Calculated properties

With r2SCAN, we obtain for VRe₂Sn (Ama2) a DOS at E_F of 0.773 states/eV per atom.
With PBEsol, we obtain for Al₃As₂Sb (P3m1) (applied [112̄0]–[11̄00] shear of +3%) a hole eff. mass (directional harmonic avg.) of 0.227 m_0, a strain-induced change in total energy of 2.672 meV per atom and a shear stress component of 1.143 GPa.
Calculations on CuGaSiO4 (Cc) (-1.5% biaxial strain in the (001) plane) with HSE06+D4 yield a calculated minimum direct band gap of 2.179 eV.
With PBEsol, we obtain for ScBSb₂ (Amm2) a volume per atom of 20.6 Å3/atom.
Calculations on CuO (P4₂/mmc) (-2% uniaxial deformation along [110]) with PBE yield an a of 2.945 Å, a lattice parameter c of 5.157 Å, a mass density of 5.912 g cm⁻³, a ⟨d_NN⟩ of 1.957 Å, a shortest O nearest-neighbour distance of 1.957 Å and a maximum first-shell bond length around oxygen of 1.957 Å. When unstrained CuO (tenorite, C2/c) is measured, the density is 6450 kg/m³.
With PBEsol, we obtain for D022 NbAl3 (I4/mmm) a near-Fermi-level density of states (DOS, window half-width ≈ 0.2 eV) of 0.133 states/eV per atom.
Calculations on t-Te with LDA yield a lowest ω_opt(Γ) (< 0 if imaginary) of 78.34 cm⁻¹.
Calculations on Al₃V₃P₈ (R3) with PET-OMat-S (machine-learned potential) yield an enthalpy of formation of -0.13 eV atom⁻¹.
With PET-OMat-S+D3(BJ) (machine-learned potential), we obtain for Sb₈Te₃Se₉ (Pm) (-1% uniaxial deformation along [010]) a volume per atom of 27.7 Å3/atom.
Calculations on HfTi₂N₃ (P3̄m1) with SevenNet-l3i5 (machine-learned potential) yield a C44 of 152.8 GPa, a Hill-averaged Poisson ratio of 0.289, a longitudinal acoustic velocity (polycrystalline average) of 7.227 km/s, a transverse elastic wave velocity in the polycrystal of 3.934 km/s and a θ_D from the mean sound velocity of 599.7 K.
With HSE06@PBE, we obtain for Pb2BiTaO6 (R-3) (+2% uniaxial strain along [11-20]) a calculated minimum direct band gap of 2.977 eV.
Calculations on LaInNi₂O₆ (R3) with PET-OMat-S (machine-learned potential) yield a Hill-averaged shear modulus G_H of 52.37 GPa, a VRH Young's modulus of 137.1 GPa, a C11 of 214.8 GPa, a C12 of 107.5 GPa, a C13 of 77.86 GPa and a C33 of 148.5 GPa.
With LDA, we obtain for GaGeSiO₆ (P2) ((010) biaxial strain, ε = -0.75%) an a of 5.200 Å, a cell length b of 5.989 Å, a lattice parameter c of 5.247 Å, a mass density of 3.076 g cm⁻³, a ⟨d_NN⟩ of 1.664 Å and a shortest Si nearest-neighbour distance of 1.602 Å.
Calculations on β-Si₃N₄ (P6₃/m) (starting from the P63 structure) with PBEsol yield a calculated band-gap energy of 4.12 eV. In the lab, Si3N4 (amorphous) shows a band gap of 5.0 eV (stoichiometric).
Calculations on wurtzite ZnS (P63mc) with Stillinger-Weber (force field) (remark: without LO-TO splitting) yield an ω_max(Γ) of 473 cm⁻¹. In experiments on ZnS (F-43m), the highest zone-centre phonon is 277 cm⁻¹ (Raman scattering at room temperature).
With GW (G₀W₀@PBE), we obtain for LaYAl₂O₆ (P3̄m1) a calculated minimum direct band gap of 5.314 eV.
Calculations on NiPt (R3̄m) with PBEsol yield a volume per atom of 13.0 Å3/atom.
With PBEsol, we obtain for Pd₃IrPt₂Ge₃ (Pm) a calculated band-gap energy of 0.00 eV.
With PBE, we obtain for a 2D sheet of Sn₃V₂O₈ (under an in-plane biaxial strain of +2.4%) an electron affinity χ of 3.50 eV.
With PBEsol, we obtain for Ca₃GaN₃ (P4/mmm) a near-Fermi-level density of states (DOS, window half-width ≈ 0.2 eV) of 0.229 states/eV per atom.
Calculations on Sc₅InN₆ (P2/m) with PET-OMAD-S (machine-learned potential) yield a Hill-averaged shear modulus G_H of 135.7 GPa and a VRH Young's modulus of 331.3 GPa.
Calculations on Sr₃Nb₂HfO₉ (P3̄m1) with SevenNet-l3i5 (machine-learned potential) yield a Hill-averaged shear modulus G_H of 68.64 GPa, a VRH Young's modulus of 181.2 GPa, a C11 of 254.5 GPa, a C12 of 114.4 GPa, a C13 of 135.1 GPa and a C33 of 234.2 GPa.
With HSE06, we obtain for PI₃ (R3̄) (-1.5% uniaxial deformation along [11̄00]) a calculated band-gap energy of 2.65 eV.
With LDA, we obtain for Sb₂S₃ (R3̄m) (remark: without LO-TO splitting) an ω_max(Γ) of 294 cm⁻¹.
With WC, we obtain for tetragonal SnTiO3 (P4mm) (remark: doubtful) an electron effective mass m* of 0.97 m_0.
Calculations on Li3NbS4 (P-43m) (+2.25% biaxial strain in the (001) plane) with PBEsol yield a strain-induced change in total energy of 2.189 meV per atom and an average in-plane stress (tensile positive) of 0.675 GPa.
With PBEsol, we obtain for PVO₄ (Cmmm) ((001) biaxial strain, ε = -2.4%) an a of 6.016 Å, a cell length b of 6.114 Å, a lattice parameter c of 2.713 Å, a mass density of 4.856 g cm⁻³, a ⟨d_NN⟩ of 1.724 Å and a shortest O nearest-neighbour distance of 1.628 Å.
Calculations on W₂MoO₉ (Cmmm) ((001) biaxial strain, ε = +2%) with PBE yield an a of 7.609 Å, a cell length b of 13.15 Å, a lattice parameter c of 3.820 Å, a mass density of 5.279 g cm⁻³, a ⟨d_NN⟩ of 1.928 Å and a shortest W nearest-neighbour distance of 1.910 Å.
Calculations on Mg₂ZnO₃ (I4/mmm) ((001) biaxial strain, ε = +0.8%) with PBEsol yield a relative change in the (001) interplanar spacing of -0.614 %.
With PBE, we obtain for Zr₂Si₃O₁₀ (C2) (remark: doubtful: it relaxed to a cell whose proportions differ from the given one's by over 8%) a volume per atom of 27.9 Å3/atom.
Calculations on BaSrZr2O6 (P4/mmm) with rSCAN yield a volume per atom of 14.5 Å3/atom.
With PBE, we obtain for AgCuIn (P3m1) a near-Fermi-level density of states (DOS, window half-width ≈ 0.2 eV) of 0.278 states/eV per atom and a mean magnitude of the group velocity on the Fermi surface of 10.54 10⁵ m/s.